Computed values

manganese monoselenide (No. 36) by vdW-DF-C09 -> average volume per atom 24 Å³ per atom; vs measured: MnSe (P63mc): volume 24.70 Å³/atom (diffraction)
AgHg2AlTe4 (No. 121), at p = 1.5 GPa by r2SCAN meta-GGA -> average volume per atom 32 Å³ per atom
Ta2AsP (No. 44) by HISS -> average volume per atom 16 Å³ per atom
InGaP2 (No. 156) by mBEEF -> average volume per atom 23 Å³ per atom
KCsLiVTe4 (No. 82) by r²SCAN+SOC -> average volume per atom 39 Å³ per atom
ScAlCO (No. 186) by MS0 -> average volume per atom 12 Å³ per atom; vs measured: ScAlCO (R-3m): volume 11.55 Å³/atom (293 K, diffraction)
MnAu (No. 123) by GGA-PBEsol -> average volume per atom 15 Å³ per atom
Mg2Sn3PbAs4 (Pm) by GGA-PBEsol -> average volume per atom 24 Å³ per atom
Nb4Cu3 (No. 191) by r2SCAN meta-GGA -> average volume per atom 15 Å³ per atom
Al2Ga4PAs5 (No. 25) by AM05 -> average volume per atom 22 Å³ per atom
FePdPt2 (No. 123) by r2SCAN meta-GGA -> average volume per atom 15 Å³ per atom
KTlBa2Br6 (No. 146) by B3PW91 -> average volume per atom 44 Å³ per atom
Cd2SeTe (No. 123) by r2SCAN meta-GGA -> average volume per atom 26 Å³ per atom
Ta2Zr2GeSi (No. 99) by HSE06 hybrid DFT -> average volume per atom 18 Å³ per atom
LiTaRuPb (No. 216) by MS2 -> average volume per atom 16 Å³ per atom
NiSnIn (No. 74) by r²SCAN+rVV10 -> average volume per atom 19 Å³ per atom
NbCoNiAl (No. 216) by r2SCAN meta-GGA -> average volume per atom 13 Å³ per atom
strontium magnesium tetrafluoride (No. 88) by PET-MAD-S 1.6+D3(BJ) (machine-learned potential) -> average volume per atom 14 Å³ per atom; vs measured: SrMgF4 (P21): volume 13.31 Å³/atom (298 K, diffraction)
HfTa3Pd2Sb6 (No. 42) by GGA-PBEsol -> average volume per atom 20 Å³ per atom
inverse perovskite Ti3InN by MS-B86bl -> average volume per atom 15 Å³ per atom
Mg6SnS8 (No. 225) by GGA-PBEsol -> average volume per atom 19 Å³ per atom
TaW2B6 (No. 166), under uniaxial strain of -0.5% in the [11-20] direction by r²SCAN+SOC -> average volume per atom 9 Å³ per atom
InGaNBi (No. 31) by PET-OMat-S (machine-learned potential) -> average volume per atom 23 Å³ per atom
Cd3HgS2Te2 (P3m1), -1% uniaxial strain along [0001] by Stillinger-Weber (force field) -> average volume per atom 29 Å³ per atom